DFT results

Crystal, Space group, System, Method, Average volume per atom [Å^3/atom], expt.
ScAlO3, Imma, -, MACE-MPA-0 (machine-learned potential), 9.7, "ScAlO3 (Pnma): volume = 9.30 Å³/atom (293 K, diffraction)"
Ba2BiNbO6, Amm2, at 5 GPa, MACE-MPA-0 (machine-learned potential), 16.2, -